orthorhombic BaSrPt₂Ge₆ in Amm2 (under uniaxial strain of -1.5% in the [001] direction, other dimensions fixed) was studied in DFT (PBEsol) (remark: without LO-TO splitting), where its highest phonon wavenumber at q = 0 (without LO–TO splitting) equals 243 cm⁻¹.
AlB2-type titanium diboride in P6/mmm was studied in rSCAN, where its mean atomic volume equals 9 Å³/atom. When TiB2 (P6/mmm) is measured, the volume is 8.59 Å³/atom (diffraction).
tetragonal TiNbGe in I4/mmm was studied in DFT (PBEsol), where its density of states within about 0.2 eV of the Fermi energy equals 0.568 states/eV per atom, its isotropic shear modulus μ (Hill approximation) equals 44.40 GPa, its modulus of elasticity (Hill average) equals 121.5 GPa, its ħω_p (directional average) equals 4.295 eV, its basal-plane Drude plasma energy ħω_p equals 4.715 eV and its Drude ħω_p (c-axis component) equals 3.297 eV.
Within DFT (PBEsol), trigonal ZrTi₄MoN₆ in P3m1 is found to have a stiffness matrix element C33 of 486.5 GPa, a stiffness matrix element C44 of 216.2 GPa, a ν_VRH of 0.257, a v_L (polycrystal) of 9.035 km/s, a polycrystalline shear wave velocity of 5.165 km/s and a Debye temperature from elastic wave velocities of 798.9 K.
monoclinic BaSr₃Mg₂P₄ in Cm was studied in HSE06 hybrid DFT, where its calculated band gap equals 1.9 eV.
Within mBEEF, rhombohedral Ga₇P₄As₃ in R3m is found to have a calculated smallest direct gap of 1.576 eV.
trigonal SrMgAu₂Ga₂ in P-3m1 was studied in r2SCAN meta-GGA, where its bulk resistivity at room temperature equals 14 uOhm cm.
Within r2SCAN meta-GGA, K3H2F in Immm (at 4.5 GPa) is found to have an ε_s of 5.
cubic SrLaCuIn in F-43m was studied in PET-MAD-S 1.6 (machine-learned potential), where its mean atomic volume equals 28 Å³/atom.
orthorhombic Sc₃SiSe₂ in Immm was studied in HISS, where its mean atomic volume equals 20 Å³/atom.
zinc-blende GaAs in F-43m (+3.6% uniaxial strain along [111]) was studied in N12-SX, where its calculated smallest direct gap equals 1.086 eV, its energy relative to the unstrained structure equals 15.53 meV/atom and its axial stress under uniaxial loading (tensile positive) equals 5.781 GPa. When unstrained GaAs (cubic, F-43m) is measured, the band gap is 1.4 eV (298 K).
Within r2SCAN meta-GGA, cubic Mg₆TiO₈ in Fm-3m is found to have a ΔH_f of -3.0 eV atom⁻¹.
Within r2SCAN meta-GGA, rhombohedral La₂Rh in R-3m is found to have a cell length a of 4.247 Å, a lattice parameter c of 18.53 Å, a volumetric mass density of 6.552 g/cm^3, an average nearest-neighbor distance of 2.874 Å, a shortest Rh–neighbor distance in the first coordination shell of 2.874 Å and a longest Rh bond length in the first coordination shell of 2.874 Å.
Within MACE-MPA-0 (machine-learned potential), tetragonal Ca₄Pt₂FeNiN₂ in I4/mmm (biaxial ε_∥ = +0.8%, (001) plane) is found to have a wavenumber of the lowest-lying optical phonon at the Brillouin zone centre (negative if imaginary) of 33.24 cm⁻¹.
Within MACE-MPA-0+D3(BJ) (machine-learned potential), rhombohedral Ca₂AsPS₆ in R3 (biaxial ε_∥ = -0.5%, (0001) plane) is found to have an energy relative to the unstrained structure of 0.303 meV/atom and a mean in-plane normal stress in the tension-positive convention of -0.427 GPa.
Within MACE-MPA-0 (machine-learned potential), Ti4Zn in I4/mmm (+2.4% biaxial strain in the (100) plane) is found to have a wavenumber of the lowest-lying optical phonon at the Brillouin zone centre (negative if imaginary) of 100.8 cm⁻¹.
trigonal zinc(II) selenide (ZnSe) in P3m1 (biaxial ε_∥ = +2%, (0001) plane) was studied in TASK, where its calculated band gap equals 2.7 eV. When unstrained ZnSe (F-43m) is measured, the band gap is 2.58 eV (298 K, direct).
chalcopyrite ZnSiP2 in I-42d (at 5 GPa) was studied in WC, where its mean atomic volume equals 18 Å³/atom.
Within rev-vdW-DF2, tetragonal Cd₄HgSeTe₄ in I-4 (under uniaxial strain of +2.4% in the [110] direction, other dimensions fixed) (remark: doubtful: the gap is so narrow that the bands may be crossed or inverted) is found to have a calculated band gap of 0.1 eV.
tetragonal Pt₂AuZn₃ in P4/mmm was studied in DFT (PBEsol), where its wavenumber of the lowest-lying optical phonon at the Brillouin zone centre (negative if imaginary) equals 47.47 cm⁻¹, its basal-plane resistivity due to electron-phonon scattering at 300 K equals 7.297 uOhm cm, its phonon-induced electrical resistivity in the c direction at 300 K equals 5.447 uOhm cm, its electron-phonon coupling constant λ equals 0.309 and its electron mean free path λ (300 K) equals 22.07 nm.
rhombohedral Ga₃AlBN₅ in R3m was studied in HSE06 hybrid DFT (remark: doubtful: it includes the strain energy of another functional's geometry), where its ΔH_f equals -0.6 eV atom⁻¹.
orthorhombic KCuS in Pnma was studied in SCAN+rVV10 (remark: doubtful: it includes the strain energy of another functional's geometry), where its ΔH_f equals -0.9 eV atom⁻¹.
orthorhombic Sc₄GaAlN₆ in Amm2 was studied in DFT (PBEsol), where its polycrystalline shear wave velocity equals 5.698 km/s and its Debye temperature from elastic wave velocities equals 855.4 K.
hexagonal titanium mononitride (TiN) in P6₃/mmc (initially wurtzite) was studied in PBEsol+DMFT, where its largest persistent d-electron local moment in the paramagnet equals 0.070 Bohr magnetons, its largest instantaneous d-shell magnetic moment equals 1.436 Bohr magnetons and its quasiparticle mass enhancement 1/Z equals 1.170.